Simulation summary

When LuRbSe2 (R-3m) (uniaxially strained by +3% along [0001]) is calculated with WC, the calculated Eg is 1.8 eV.
We ran HSE on TiZrPb2O6 (Pmm2) ((001)-plane biaxial strain: +0.5%) and found that its calculated Eg is 3.4 eV.
In the lab, unstrained SiC (4H, P63mc) shows a band gap of 3.26 eV (below 5 K). We ran HSE06@PBE on SiC (P-6m2) (+1.2% biaxial strain in the (0001) plane) and found that its calculated Eg is 2.3 eV.
In the lab, unstrained Mg2SiO4 (forsterite, Pnma) shows a band gap of 8.8 eV. When β-Mg2SiO4 (uniaxially strained by +1% along [001]) is calculated with GGA-PBE, the calculated Eg is 4.7 eV.
We ran GGA-PBEsol on NbTaLiNaO6 (R3) and found that its calculated Eg is 3.2 eV.
We ran PBE+D3(BJ) on Bi2O2Se (I4/mmm) (uniaxially strained by +3% along [001]) and found that its calculated Eg is 0.5 eV.
In the lab, unstrained In (I4/mmm) shows a band gap of 0 eV (a metal, no gap). We ran PW91 on face-centered tetragonal In ((001)-plane biaxial strain: +2.4%) and found that its calculated Eg is 0.0 eV.
When SnHfTe4 (I-4) ((001)-plane biaxial strain: +1.2%) is calculated with optB88-vdW, the calculated Eg is 0.3 eV.